Computed values

According to PBE, argutite (GeO2) (ε_biax = +0.75% in the (001) plane) has an elastic strain energy of 0.819 meV/atom and an average in-plane stress (tensile positive) of 2.200 GPa. According to MACE-MPA-0+D3(BJ) (machine-learned potential), BiTeCl in P6_3mc (uniaxially strained by -0.75% along [0001]) has a softest optical mode frequency at q = 0 (negative if unstable) of 24.79 cm^-1. At the PBE level, SnGeSi2O8 in P3 (+2.4% biaxial strain in the (0001) plane, other dimensions held) shows an electron effective mass of 0.65 m_0. At the GFN1-xTB (tight binding) level, WNbS4 in P-6m2 (uniaxially strained by +2% along [11-20]) shows a volume of 17.0 Å3/atom. According to PBE, a two-dimensional structure of PbZrPBr (+1.6% in-plane biaxial strain) has a D(E) averaged from about 0.2 eV below to about 0.2 eV above EF of 0.417 states/eV per atom, an elastic strain energy of 3.934 meV/atom and a mean in-plane 2D stress (positive = tensile) of 1.323 N/m. At the optB88-vdW level, a sheet of WReSe4 shows a softest optical mode frequency at q = 0 (negative if unstable) of 96.05 cm^-1. According to PBEsol, Pb3S2Se in I4/mmm has a volume of 26.6 Å3/atom. According to GLLB-SC, Ta2ScYO8 in P2 (ε_biax = -1.6% in the (001) plane) (remark: doubtful) has an electron effective mass of 1.85 m_0. At the PBEsol level, Sc2InGa3N6 in Pm (+1.5% biaxial strain in the (010) plane, other dimensions held) shows a mean nearest-neighbor separation of 2.158 angstrom, a d_min(Sc–first shell) of 2.197 angstrom and a largest Sc–ligand distance in the first coordination shell of 2.318 angstrom. According to MACE-MPA-0 (machine-learned potential), Cr2Te3 in R-3 has an E_form of -0.23 eV per atom. According to PBE, a two-dimensional structure of Ge2SSe (+1% in-plane biaxial strain) (remark: without LO-TO splitting) has a highest phonon wavenumber at q = 0 (without LO–TO splitting) of 314 cm^-1. According to LDA, SnVS4 in C2/m (uniaxially strained by +2.4% along [001]) has a volume of 18.7 Å3/atom. According to PBEsol, ReO3 in P6_322 (ε_biax = -1.5% in the (0001) plane) has a volume of 11.1 Å3/atom. In the lab, unstrained ReO3 (Pm-3m) shows a volume of 13.02 Å³/atom (diffraction). According to PBEsol, TiSi2O6 in C2 (ε_biax = +1% in the (100) plane) has a static εr of 5.5. According to HSE06@PBE, WSTe in R3m (under biaxial strain of +1% in the (0001) plane, other dimensions fixed) has a calculated electronic band gap of 0.87 eV. According to LDA, alpha-PbF2 has an electron effective mass of 0.88 m_0.